Simulation summary

MACE-MPA-0+D3(BJ) (machine-learned potential) predicts that K2HgSiSe4 in I-42m has a formation energy of -0.81 eV per atom.
DFT-r2SCAN gives Al3PAs2 in I-4m2 (remark: doubtful) a me* of 0.32 mₑ.
DFT (LDA) gives HfTi2SiC4 in P3m1 a reciprocal of the direction-averaged inverse hole effective mass of 1.400 mₑ.
HSE06@PBE gives Cd5MgS3Se3 in P3m1 a theoretical energy gap of 1.73 eV.
rev-vdW-DF2 predicts that NbWRe2Te8 in Pmm2 has a formation energy of -0.06 eV per atom.
DFT-r2SCAN predicts that CrCo4Ga3 in P4/mmm has a formation energy of -0.12 eV per atom.
PET-OMat-S (machine-learned potential) predicts that LaY2Co2B2O3 in I4/mmm (biaxially strained by +0.5% in the (001) plane) has an energy relative to the unstrained structure of 0.536 meV per atom and an average of the two in-plane principal stresses (tension taken as positive) of 1.364 GPa.
HISS gives ScTaPt4Ga2 in P-6m2 a theoretical energy gap of 0.00 eV.
HISS predicts that TiTa5Ge3 in R3 has a theoretical energy gap of 0.00 eV.
vdW-DF2 predicts that CuSbN2 in I-42d has an elastic constant C44 of 54.44 GPa, a Poisson's ratio (Voigt–Reuss–Hill average) of 0.323, an aggregate compressional wave velocity VP of 5.074 km s⁻¹, an aggregate shear-wave velocity VS of 2.594 km s⁻¹ and a θD from the mean sound velocity of 351.6 K.
HSEsol predicts that a sheet of GeBiSbTe4 (+2.4% biaxial strain in its plane) has a theoretical direct gap Eg,dir of 0.584 eV.
PET-OMat-S (machine-learned potential) gives HgAg4As2 in R-3m a lowest q = 0 optical phonon frequency ν_opt (minus sign if imaginary) of 21.66 cm-1.
DFT-r2SCAN predicts that W5TiN6 in P3m1 has a ρ of 12.39 g/cm³, a mean nearest-neighbor separation of 1.963 Å, a cell length a of 2.956 Å, a unit cell dimension c of 18.61 Å and a ⟨d⟩ from the Ti site to its 4 NNs of 1.910 Å.
DFT-PBEsol gives D023 MnPd3 in I4/mmm (+2% biaxial strain in the (100) plane) an average DOS within approximately ±0.2 eV of the Fermi level of 0.909 states/eV per atom, a spin polarization near EF of -1.62 %, a maximum atom-resolved spin moment of 3.882 μ_B, an energy relative to the unstrained structure of 4.541 meV per atom and an average of the two in-plane principal stresses (tension taken as positive) of 2.700 GPa. As measured, unstrained MnPd3 (I4/mmm) has an ordered moment of 4 μB (powder, for Mn, neutron diffraction).
DFT-r2SCAN predicts that TaHfC2 in C2/m has a ρ of 13.57 g/cm³, a mean nearest-neighbor separation of 2.251 Å, a cell length a of 10.66 Å, a length of lattice vector b of 3.213 Å, a unit cell dimension c of 9.082 Å and a lattice angle β of the conventional cell of 115.2 °. Experiment gives Ta0.5Hf0.5C (alloy, rock salt, Fm-3m) a density of 13.6 g/cm³ (X-ray diffraction).
r2SCAN+rVV10 predicts that Zr2CoNiBi2 in P-4m2 has an average DOS within approximately ±0.2 eV of the Fermi level of 0.454 states/eV per atom.
DFT-r2SCAN predicts that SrIr2O6 in P-31m (+2.25% uniaxial strain along [0001]) has a mean transverse strain ε_trans of -0.391 %.
MACE-MPA-0 (machine-learned potential) predicts that Na2SiSe3 in P21/c has a formation energy of -0.87 eV per atom.
DFT-PBEsol gives Ba2Al2O5 in P4/mmm (pressurized to 10 GPa) (remark: doubtful) a reciprocal of the direction-averaged inverse hole effective mass of 0.928 mₑ.
rVV10 gives P3Se4 in R-3m a V/N of 21.7 Å3/atom.
MS2 gives TaAlGe in Cmcm (keeping the HfAlGe lattice) a theoretical energy gap of 0.00 eV.
PET-OMAD-S (machine-learned potential) predicts that Ca2MgNi4Al3 in P-4m2 has a V/N of 16.9 Å3/atom.
MACE-MPA-0 (machine-learned potential) gives MgMnO3 in Cmcm (remark: not the ground state) a V/N of 14.3 Å3/atom.
DFT-HSE06 predicts that ordered MnSe0.2Te0.8 in I-4m2 (ferromagnetic order) has a magnetic moment of 2.50 Bohr magnetons per atom.